First-principles data

* V₅Ir (space group Cmmm): DFT-r2SCAN lattice parameter along the a axis 4.302 Å, b 12.53 Å, c-axis lattice parameter 2.958 Å, calculated density 9.309 g/cm³, ⟨d_NN⟩ 2.543 Å, shortest V–neighbor distance in the first coordination shell 2.527 Å
* Ba₂Si₃O₈ (space group P2₁), +0.75% biaxial strain in the (001) plane: DFT-r2SCAN lattice parameter along the a axis 12.56 Å, b 4.728 Å, c-axis lattice parameter 13.92 Å, calculated density 3.920 g/cm³, ⟨d_NN⟩ 1.775 Å, shortest O–neighbor distance in the first coordination shell 1.580 Å [measured: unstrained Ba2Si3O8 (orthorhombic): density = 3.93 g/cm³]
* kesterite Cu₂ZnGeS₄: DFT-HSE06 lattice parameter along the a axis 5.355 Å, c-axis lattice parameter 10.56 Å, calculated density 4.315 g/cm³, ⟨d_NN⟩ 2.275 Å [measured: a = 5.342, c = 10.51 Å (X-ray diffraction); Cu2ZnGeS4 (orthorhombic, Pmn21): density = 4.37 g/cm³ (experimental density)]
* MoPSb (space group Cmc2₁): DFT-r2SCAN lattice parameter along the a axis 3.274 Å, b 12.04 Å, c-axis lattice parameter 5.464 Å, calculated density 7.670 g/cm³, ⟨d_NN⟩ 2.506 Å, shortest Sb–neighbor distance in the first coordination shell 2.521 Å
* Mn₂Fe₄CoNi₅ (space group Pmm2): DFT-PBEsol lattice parameter along the a axis 2.449 Å, b 3.517 Å, c-axis lattice parameter 14.73 Å, calculated density 8.975 g/cm³, ⟨d_NN⟩ 2.429 Å, shortest Co–neighbor distance in the first coordination shell 2.397 Å
* CdMnTe₂ (space group Cm), +1% biaxial strain in the (001) plane: DFT-r2SCAN lattice parameter along the a axis 7.941 Å, b 4.622 Å, c-axis lattice parameter 7.824 Å, calculated density 5.193 g/cm³, ⟨d_NN⟩ 2.771 Å, shortest Te–neighbor distance in the first coordination shell 2.743 Å
* Mg₂Gd₃In (space group Cmmm): DFT-PBEsol lattice parameter along the a axis 5.283 Å, b 15.88 Å, c-axis lattice parameter 3.809 Å, calculated density 6.598 g/cm³, ⟨d_NN⟩ 3.240 Å
* ordered AgAl₀.₅Ga₀.₅Se₂ (space group I4̄), -1.6% biaxial strain in the (001) plane: DFT-r2SCAN lattice parameter along the a axis 5.909 Å, c-axis lattice parameter 11.22 Å, calculated density 5.327 g/cm³, ⟨d_NN⟩ 2.458 Å, shortest Ga–neighbor distance in the first coordination shell 2.417 Å, first-shell Ga bond distance (max.) 2.417 Å
* C₂HgN₂Se₂ (space group C2/m), at 0.5 GPa: HSE06+D3 lattice parameter along the a axis 11.19 Å, b 4.109 Å, c-axis lattice parameter 6.714 Å, calculated density 4.438 g/cm³, ⟨d_NN⟩ 1.539 Å, shortest C–neighbor distance in the first coordination shell 1.163 Å
* CoAgCu₃ (space group R3m), -2% biaxial strain in the (0001) plane: DFT-r2SCAN lattice parameter along the a axis 2.563 Å, c-axis lattice parameter 32.62 Å, calculated density 9.591 g/cm³, ⟨d_NN⟩ 2.537 Å, shortest Co–neighbor distance in the first coordination shell 2.534 Å, first-shell Co bond distance (max.) 2.563 Å
* C₂₈H₁₂F₄N₄O₂S₂ (space group P1̄), at 2 GPa: r²SCAN+D3(BJ) lattice parameter along the a axis 6.568 Å, b 7.620 Å, c-axis lattice parameter 11.30 Å, calculated density 1.864 g/cm³, ⟨d_NN⟩ 1.235 Å, shortest N–neighbor distance in the first coordination shell 1.157 Å [measured: C28H12F4N4O2S2 (P-1): a = 7.971, b = 11.72, c = 7.066 Å (single crystal, 298 K, single-crystal X-ray diffraction, on the paper's own axes)]
* Sr₂RuCoO₆ (space group C2/m): DFT-PBEsol lattice parameter along the a axis 9.384 Å, b 5.383 Å, c-axis lattice parameter 5.481 Å, calculated density 6.370 g/cm³, ⟨d_NN⟩ 2.023 Å, cell angle beta (conventional cell) 125.7 degrees
* Sr₂Fe₂OSe₂F₂ (space group I4/mmm), spins ferromagnetic: DFT-PBEsol lattice parameter along the a axis 4.028 Å, c-axis lattice parameter 18.43 Å, calculated density 5.539 g/cm³, ⟨d_NN⟩ 2.358 Å
* Cu2GeS3 (space group Imm2): DFT-r2SCAN lattice parameter along the a axis 3.746 Å, b 11.10 Å, c-axis lattice parameter 5.277 Å, calculated density 4.478 g/cm³, ⟨d_NN⟩ 2.246 Å, shortest S–neighbor distance in the first coordination shell 2.210 Å [measured: Cu2GeS3 (α, tetragonal): density = 4.46 g/cm³ (experimental)]
* PbCl2-type CdF₂, +3% biaxial strain in the (010) plane: DFT-HSE06 lattice parameter along the a axis 6.023 Å, b 3.549 Å, c-axis lattice parameter 7.263 Å, calculated density 6.436 g/cm³, ⟨d_NN⟩ 2.335 Å, shortest F–neighbor distance in the first coordination shell 2.329 Å [measured: unstrained CdF2 (Fm-3m): density = 6.33 g/cm³ (298 K)]
* NaLi₄CrO₄ (space group Pmmn): PBE+U lattice parameter along the a axis 6.539 Å, b 7.419 Å, c-axis lattice parameter 4.666 Å
* Bi₄Ta₂O₁₁ (space group P1̄): DFT-r2SCAN lattice parameter along the a axis 6.614 Å, b 7.678 Å, c-axis lattice parameter 9.933 Å, calculated density 9.216 g/cm³, ⟨d_NN⟩ 2.048 Å [measured: Bi4Ta2O11 (phase not stated): density = 9.306 g/cm³ (from XRD lattice parameters)]
* TaNbN (space group Cm), -0.75% biaxial strain in the (001) plane: DFT-r2SCAN lattice parameter along the a axis 5.259 Å, b 9.112 Å, c-axis lattice parameter 4.990 Å, calculated density 11.99 g/cm³, ⟨d_NN⟩ 2.146 Å, shortest Ta–neighbor distance in the first coordination shell 2.135 Å
* CeAuOS (space group Cmme): DFT-PBEsol lattice parameter along the a axis 5.530 Å, b 5.615 Å, c-axis lattice parameter 9.024 Å, calculated density 9.130 g/cm³, ⟨d_NN⟩ 2.370 Å, shortest Au–neighbor distance in the first coordination shell 2.415 Å
* Mn₂Ge (space group P6₃/mmc), +0.75% biaxial strain in the (0001) plane: DFT-PBEsol lattice parameter along the a axis 4.142 Å, c-axis lattice parameter 4.970 Å, calculated density 8.207 g/cm³, ⟨d_NN⟩ 2.423 Å, shortest Mn–neighbor distance in the first coordination shell 2.392 Å, first-shell Mn bond distance (max.) 2.695 Å
* Hf₅Bi₄ (space group I4/m), -1.6% biaxial strain in the (001) plane: DFT-r2SCAN lattice parameter along the a axis 10.89 Å, c-axis lattice parameter 3.972 Å, calculated density 12.19 g/cm³, ⟨d_NN⟩ 2.998 Å, shortest Hf–neighbor distance in the first coordination shell 2.980 Å, first-shell Hf bond distance (max.) 3.972 Å
* CoRh3Bi4P4 (space group P1), -1% biaxial strain in the (100) plane: DFT-r2SCAN lattice parameter along the a axis 6.296 Å, b 6.269 Å, c-axis lattice parameter 6.295 Å, calculated density 9.698 g/cm³, ⟨d_NN⟩ 2.406 Å, shortest P–neighbor distance in the first coordination shell 2.233 Å
* CoNiSi₂ (space group Pmc2₁), +1% biaxial strain in the (001) plane: DFT-r2SCAN lattice parameter along the a axis 3.149 Å, b 5.832 Å, c-axis lattice parameter 5.139 Å, calculated density 6.116 g/cm³, ⟨d_NN⟩ 2.264 Å, shortest Si–neighbor distance in the first coordination shell 2.250 Å
* Si₅C₃Ge₂ (space group P3m1): DFT-r2SCAN lattice parameter along the a axis 3.352 Å, c-axis lattice parameter 14.36 Å, calculated density 3.823 g/cm³, ⟨d_NN⟩ 1.992 Å